| formula | space group | functional | modulus of elasticity in shear [GPa] | elastic modulus [GPa] | lab value |
|---|---|---|---|---|---|
| trigonal GeAs4Te7 | P-3m1, #164 | r²SCAN+D4 | 25 | 60 | - |
| monoclinic ordered Mg0.75Cd0.25O | Cm, #8 | r²SCAN | 39 | 104 | - |
| hexagonal Fe2Co3Ga | P-62m, #189 | r²SCAN | 51 | 141 | - |
| orthorhombic K2LiInAs2 | Cmce, #64 | r²SCAN | 18 | 44 | - |
| HfTaC2 | R-3m | r²SCAN | 223 | 532 | HfTaC2 (alloy, Fm-3m): Young's modulus = 523.8 GPa |
| cubic Sc6In2O | Fm-3m, #225 | r²SCAN | 43 | 110 | - |
| spinel CdFe2O4 | - | r²SCAN | 48 | 131 | - |
| ScHfSi2 | Amm2 | r²SCAN | 87 | 213 | - |
| tetragonal ScAgIn2 | P4/mmm, #123 | r²SCAN | 38 | 97 | - |
| K2PtO2 | Immm | r²SCAN | 20 | 55 | - |
| rhombohedral MoSeS | R3m, #160 | r²SCAN+D4 | 33 | 81 | - |
| tetragonal YCu2Ge2 | I4/mmm, #139 | r²SCAN | 61 | 155 | - |